Calculated properties

Formula  Symmetry  Case  Method  Remark  top zone-centre optical mode [cm^-1]  experimental value
tetragonal gallium(III) selenide (Ga2Se3)  I41md  ε_biax = +2.4% in the (001) plane, all other strains zero  DFT-r2SCAN  without LO-TO splitting  294  -
rhombohedral Ag2PbGeCl6  R3  -  DFT-PBEsol  without LO-TO splitting  242  -
trigonal magnesium mercury selenide MgHgSe2  P3m1  -  SOGGA11  without LO-TO splitting  298  -
hexagonal rubidium silver telluride RbAgTe  P-6m2  -  DFT-r2SCAN  without LO-TO splitting  133  -
chalcopyrite copper aluminum disulfide  -  -  PET-OMAD-S (machine-learned potential)  without LO-TO splitting  431  highest zone-centre phonon = 446 cm⁻¹ (single crystal, 300 K, Raman scattering)
orthorhombic SnHf2SiO8  Immm  -  DFT-PBEsol  without LO-TO splitting  805  -
Ga5N2As3  R3m  at 3 GPa  PET-OMat-S (machine-learned potential)  without LO-TO splitting  594  -
CdZn3S4  R3m  at 1.5 GPa  DFT-r2SCAN  without LO-TO splitting  353  -